[PBE+D4] tetragonal ordered InP₀.₅As₀.₂₅Sb₀.₂₅ [P4̄m2, tetragonal], at 6 GPa: calculated band gap = 0.15 eV
[vdW-DF-cx] rhombohedral ordered Sn₀.₇₅Si₀.₂₅O₂ [R3̄, rhombohedral], +3% [112̄0] uniaxial strain: energy relative to the unstrained cell = 8.265 meV/atom, uniaxial stress, positive in tension = 8.226 GPa
[revPBE] monoclinic ordered Sn₀.₅Ge₀.₅S [Cm, monoclinic]: mean electron mass = 0.26 electron masses
[PBE0@PBE] rock-salt sodium fluoride [Fm3̄m, cubic], biaxial ε∥ = +2%, (111) plane: calculated smallest direct gap = 8.831 eV [observed: unstrained NaF (Fm-3m): band gap = 11.5 eV]
[GGA-PBE] tetragonal WGe₂ (tungsten digermanide) [I4/mmm, tetragonal], at the lattice parameters of WSi₂ (remark: without LO-TO splitting): top optical phonon = 314 cm⁻¹
[r²SCAN] trigonal C₂SiTa [P3m1, trigonal]: lowest optical phonon at the zone centre (negative if imaginary) = 67.87 cm⁻¹
[PET-OMat-S (machine-learned potential)] Pd3AuCu4 [Pmm2]: bulk modulus = 151 GPa
[rev-vdW-DF2] trigonal AlB₂N₃ [P3m1, trigonal], at 4 GPa: lattice constant a = 2.634 Å, lattice constant c = 15.81 Å, density = 3.168 g/cm³, mean distance to the nearest neighbour = 1.615 Å, shortest distance from N to its first shell of neighbours = 1.521 Å, longest distance from N to its first shell of neighbours = 1.854 Å
[MACE-MPA-0 (machine-learned potential)] rhombohedral BIn₂LaO₆ [R32, rhombohedral] (remark: without LO-TO splitting): top optical phonon = 982 cm⁻¹
[r²SCAN] cubic BLaPd₃ [Pm3̄m, cubic], at 8 GPa: volume = 16.1 Å³ per atom [observed: BLaPd3 (Pm-3m) at ambient pressure: volume = 15.13 Å³/atom (diffraction)]
[LDA] trigonal ordered WS₀.₂₅Se₁.₇₅ [P3m1, trigonal]: hole mass (harmonic mean over directions) = 1.085 m_e
[MACE-MPA-0 (machine-learned potential)] trigonal Cu₂O₄SiZn [P3̄m1, trigonal]: bulk modulus = 134 GPa
[vdW-DF] monoclinic BiInLi₂S₄ [C2/m, monoclinic]: calculated smallest direct gap = 1.992 eV
[PET-OMat-S (machine-learned potential)] orthorhombic ordered Hf₀.₂₅Ti₀.₇₅O₂ [Cmmm, orthorhombic], +0.75% [010] uniaxial strain: volume = 11.3 Å³ per atom
[r²SCAN] hexagonal HfN₂W [P6̄m2, hexagonal], biaxial ε∥ = +1.5%, (0001) plane: volume = 11.0 Å³ per atom
[GGA-PBEsol] fcc tin, +1.2% [111] uniaxial strain (remark: doubtful: the k-mesh, or the interpolation on it, may be too coarse): energy relative to the unstrained cell = -0.984 meV/atom, uniaxial stress, positive in tension = -0.593 GPa